DFT results

crystal	space group	system	theory	remark	result	experiment
Li2HgCl4	Fd-3m	-	r2SCAN meta-GGA	-	formation energy per atom -1.50 eV per atom	-
BaLa2O4	Fd-3m	H interstitial	r²SCAN, against HSE06's band edges	-	position of the defect's donor level below E_CBM 1.47 eV; energy of the defect's acceptor level (E_VBM = 0) 3.36 eV; min(ET − EV, EC − ET) for the deepest defect level 1.47 eV; formation energy of interstitial H⁺ with the Fermi level at the valence band maximum (H2 gas reference) -1.73 eV	-
Ta2Co3Ga	P63/mmc	-	DFT (PBEsol)	-	formation energy per atom -0.34 eV per atom	-
Mg20Sb13	P-1	-	r²SCAN+rVV10	-	formation energy per atom -0.42 eV per atom	-
orthorhombic yttrium barium cuprate	-	(112) surface plane	r2SCAN meta-GGA	-	vacuum work function 4.29 eV	Ba2YCu3O7 (Pmmm): work function 6.1 eV (approximate)
Ca2Pt8P	Amm2	-	r2SCAN meta-GGA	-	cell volume per atom 18.0 Å³ per atom	-
Ti5AlSb3	Pnma	-	r2SCAN meta-GGA	-	modulus of elasticity in shear 53 GPa; elastic modulus (E) 136 GPa	-
La2GaN3	C2/c	-	HSE06 hybrid DFT	-	calculated band gap 2.63 eV	-
AgMnAsO4	Pnma	-	r²SCAN+U+rVV10	-	cell volume per atom 12.4 Å³ per atom	-
Rb2Sc2Te3S	R3m	(01-15) surface plane	r²SCAN+rVV10	-	specific surface energy 0.40 J/m^2	-
LaN2	C2/c	-	r2SCAN meta-GGA	-	bulk elastic modulus 108 GPa	-
Pb3Er8Bi5Te24	Cm	-	r²SCAN+rVV10	-	crystallographic density Dx 7.44 g cm⁻³; energy relative to competing phases 56 meV atom⁻¹; density of states at the Fermi level 0.30 per eV per atom	-
PdZr8As3Te9	R-3m	-	r2SCAN meta-GGA	-	crystallographic density Dx 6.79 g cm⁻³; cohesive energy of the solid 4.82 eV per atom; density of states at the Fermi level 0.614 per eV per atom	-
W2NiRhB2	Pmn21	-	r2SCAN meta-GGA	-	crystallographic density Dx 13.94 g cm⁻³; energy relative to competing phases 105 meV atom⁻¹; cohesive energy of the solid 6.71 eV per atom; density of states at the Fermi level 0.40 per eV per atom	-
BaSr2La9Cu6N12	C2/m	-	r2SCAN meta-GGA	-	crystallographic density Dx 6.57 g cm⁻³; energy relative to competing phases 28 meV atom⁻¹; cohesive energy of the solid 5.11 eV per atom; density of states at the Fermi level 0.20 per eV per atom	-
Cs2SnTe3	C2/m	-	r2SCAN meta-GGA	-	cell volume per atom 49.5 Å³ per atom	-
Ta18W12TlIn5	Pmm2	-	r2SCAN meta-GGA	-	crystallographic density Dx 15.40 g cm⁻³; energy relative to competing phases 28 meV atom⁻¹; cohesive energy of the solid 7.07 eV per atom; density of states at the Fermi level 0.77 per eV per atom	-
W2ReRh3	Pmma	-	r2SCAN meta-GGA	-	vF (rms) 5.62 10⁵ m/s	-
SnIr2Te2Se	P21	-	r²SCAN+rVV10	-	cell volume per atom 21.2 Å³ per atom	-
RbHf2SbS6	C2/m	-	r2SCAN meta-GGA	-	crystallographic density Dx 4.19 g cm⁻³; energy relative to competing phases -26 meV atom⁻¹; cohesive energy of the solid 4.83 eV per atom	-
BaCaMg4N4	P-3m1	-	DD-r²SCANH with spin-orbit coupling	-	Eg^dir − Eg (DD-r2SCANH) 0.35 eV	-
Ta3Fe4AlSb2	P3m1	-	r2SCAN meta-GGA	-	crystallographic density Dx 11.17 g cm⁻³; energy relative to competing phases 75 meV atom⁻¹; cohesive energy of the solid 5.25 eV per atom	-
SnSi9	P21	-	r2SCAN meta-GGA	-	formation energy per atom 0.05 eV per atom	-
Ba2CuNbO6	Fm-3m	-	r2SCAN meta-GGA	-	formation energy per atom -2.54 eV per atom	-
PdGa20Sn4O40	C2/m	-	r²SCANh	-	calculated band gap including spin-orbit coupling 3.15 eV; crystallographic density Dx 5.87 g cm⁻³; energy relative to competing phases 10 meV atom⁻¹	-
β-HgS	F-43m	-	r²SCAN+rVV10	-	cell volume per atom 25.6 Å³ per atom	volume 25.05 Å³/atom (diffraction)
D019 WIr3	P63/mmc	(0001) surface plane, slab: large	the study of adsorption in BEEF-vdW (on RPBE's structures)	-	BEEF-vdW error estimate for E_ads(O) 0.27 eV; BEEF-vdW ensemble spread in ΔE_ads(CO) 0.14 eV; Bayesian error estimate (BEEF-vdW) for the difference in oxygen and CO adsorption energies 0.36 eV	-
K2PdSnSe4	I4/mcm	-	HSE06 hybrid DFT	-	calculated direct gap Eg^dir 2.25 eV; calculated band gap including spin-orbit coupling 2.12 eV	-
Nd6Dy9H4O15F11	Cm	Ca substitutional on Dy	r²SCAN, against HSE06's band edges	4f levels left out	position of the defect's donor level below E_CBM 2.81 eV; energy of the defect's acceptor level (E_VBM = 0) 2.62 eV; min(ET − EV, EC − ET) for the deepest defect level 2.62 eV	-
CuScHf2N4	P-3m1	-	r2SCAN meta-GGA	-	formation energy per atom -1.62 eV per atom	-
Ta2BSb	Cmcm	-	r2SCAN meta-GGA	-	net magnetization 0.00 μB/atom	-
BiAs3O6	P-3	-	HSE06 hybrid DFT	-	calculated band gap 4.57 eV	-